PBE run on γ-titanium monoaluminide finished: formation energy = -0.4 eV atom⁻¹ [measured: formation enthalpy -72.7 kJ/mol]
SevenNet-l3i5 (machine-learned potential) run on Pt2Pd4Si3 (space group Amm2) finished: formation energy = -0.7 eV atom⁻¹
PBEsol run on TiCu2 (space group Cmcm, No. 63) finished: formation energy = -0.1 eV atom⁻¹
PBE+D3(BJ) run on SnGeS2Se2 (space group Pm, No. 6) finished: formation energy = -0.3 eV atom⁻¹
PBE run on LaY2ScO6 (space group R3) finished: formation energy = -3.5 eV atom⁻¹
BLYP run on Ge3C (space group P3m1, No. 156) (remark: doubtful: it includes the strain energy of another functional's geometry) finished: formation energy = 0.6 eV atom⁻¹
SevenNet-l3i5 (machine-learned potential) run on TiO2 (titanium(IV) oxide) (space group P3121, No. 152) finished: formation energy = -3.0 eV atom⁻¹ [measured: TiO2 (phase not stated): formation enthalpy -944.7 kJ/mol (298 K)]
PBE run on Sr4HfZr3O12 (space group P4/m) finished: formation energy = -3.5 eV atom⁻¹
PBEsol+D3(BJ) run on In2Si2O7 (space group C2/m) finished: formation energy = -2.4 eV atom⁻¹
MACE-MPA-0+D3(BJ) (machine-learned potential) run on Cu2GaAlO4 (space group Pnnm, No. 58) finished: formation energy = -1.8 eV atom⁻¹
LAK run on Al2PSb (space group P3m1) (remark: doubtful: it includes the strain energy of another functional's geometry) finished: formation energy = -0.4 eV atom⁻¹
PBEsol run on FeTeSe (space group Pmn21) finished: formation energy = -0.3 eV atom⁻¹